DFT results

Br2 Pt1 Se2, isolated sheet by GW (G0W0@r²SCAN) -> computed largest energy gap near the Fermi level 1.907 eV, computed HOMO-LUMO energy gap ΔE_HL 1.907 eV
TaW2SnS8, neutral S vacancy (next to 2 Sn and 1 W) in a sheet, 36-atom cell, from the pure elements by r2SCAN meta-GGA (remark: doubtful: it includes the strain energy of another functional's geometry) -> defect formation energy 0.7 eV
orthorhombic Ga1 O4 Ta1 (010) [Pbcn], film thickness 5.8 Å by HSE06 hybrid DFT -> surface energy σ 0.6 J m-2
tetragonal Ga2 Mg1 Nb1 [P4/mmm], Mg-site Cd (CdMg), 1 of 8 replaced by GGA-PBEsol -> DOS near E_F (about ±0.4 eV) 0.566 states/eV per atom
tetragonal Cu1 La1 Pd1 Sn2 (100) [P4/nmm], film thickness 6.7 Å by r2SCAN meta-GGA -> vacuum work function 4.0 eV
trigonal Ac1 Cu1 O6 Te1 (11-20) [P312], film thickness 10.4 Å by r²SCAN+D3(BJ) -> magnetic moment 0.1 μB/atom
chalcopyrite AgAlS2, Ag-site In (InAg), 1 of 8 replaced by MACE-MPA-0+D3(BJ) (machine-learned potential) -> substitution energy 0.8 eV
orthorhombic Co1 Cu1 Mg1 O3 [Pmn21] by HSE06 hybrid DFT (remark: doubtful: it includes the strain energy of another functional's geometry) -> ΔH_mix relative to MgCu2O3 (Pmmn) and MgCo2O3 (Pmmn) -59.53 meV per atom
tetragonal Fe6 Pd1 Pt1 [P4/mmm] by HSE06 hybrid DFT -> magnetic moment 2.4 μB/atom
L10 NiFe by DFT-LDA -> DOS near E_F (about ±0.4 eV) 0.986 states/eV per atom, spin polarisation in the vicinity of the Fermi level -22.79 %, largest local spin magnetic moment μ_spin 2.493 Bohr magnetons; vs lab value: NiFe (alloy, Fm-3m): ordered moment 2.6 μB (for Fe, neutron diffuse scattering)
monoclinic Ca3 In8 Mg3 [C2/m], neutral O at an interstitial site (O_i), 28-atom supercell by GAM -> DOS near E_F (about ±0.4 eV) 0.391 states/eV per atom
monoclinic Ag1 Cu3 Hg2 Se4 Si2 Te4 [C2] by MACE-MPA-0+D3(BJ) (machine-learned potential) -> bulk modulus 52 GPa
orthorhombic ordered Ba0.5Sr0.5Al (110) [Cmcm], film thickness 4.4 Å by r2SCAN meta-GGA -> mean distance to the closest neighbouring atom 2.957 Å, z_max − z_min of the slab's atomic positions 4.205 Å, minimum nearest-neighbour distance 2.538 Å
MgY2Se3, (001) film, about 9 Å thick (on the ordered crystal's own axes), with Dy for the outermost Y by r2SCAN meta-GGA -> magnetic moment 1.5 μB/atom
Pd5InGe [P4/mmm], Au substituting for Pd (12-fold site), 1 in 20 by r2SCAN meta-GGA -> DOS near E_F (about ±0.4 eV) 0.275 states/eV per atom
rhombohedral Ag1 Rh2 Sn4 [R-3m], Rh-site Fe (FeRh), 1 of 8 replaced by r2SCAN meta-GGA (remark: doubtful) -> M_tot per cell 2.003 Bohr magnetons
monoclinic Al1 As2 Ga2 P1 [C2], Ga-site Mg (MgGa) (next to 3 As and 1 P), 1 of 12 replaced by vdW-DF2 (remark: doubtful: it includes the strain energy of another functional's geometry) -> substitution energy -0.1 eV
tetragonal Pd3 Ti1 (100) [I4/mmm], film thickness 5.8 Å by HSE06 hybrid DFT -> vacuum work function 4.4 eV
orthorhombic Ag14 Al1 Mg1 [Amm2], neutral Ag vacancy (VAg) (site 4 of 7), 32-atom supercell by AM05 (remark: doubtful) -> DOS near E_F (about ±0.4 eV) 0.301 states/eV per atom
triclinic Cu2 Pd6 Sb7 Sn1 Sr4 [P1], pair in the close arrangement by GGA-PBEsol -> DOS near E_F (about ±0.4 eV) 0.422 states/eV per atom
orthorhombic As1 S2 Sc3 [Immm], neutral interstitial As (As_i), 30-atom supercell by r2SCAN meta-GGA -> DOS near E_F (about ±0.4 eV) 0.408 states/eV per atom
trigonal Ga2 La1 Ni2 Sc1 (10-10) [P-3m1], film thickness 11.0 Å by HSE06 hybrid DFT (remark: doubtful: it includes the strain energy of another functional's geometry) -> surface energy σ 1.6 J m-2
rhombohedral As1 Sc1 Te1 Y1 (11-20) [R3m], film thickness 10.0 Å by optPBE-vdW -> DOS near E_F (about ±0.2 eV) 0.419 states/eV per atom
tetragonal Al1 Pd9 Zr2 [P4/mmm], Zr-site Ta (TaZr), 1 of 4 replaced by r²SCAN+SOC -> DOS near E_F (about ±0.4 eV) 0.151 states/eV per atom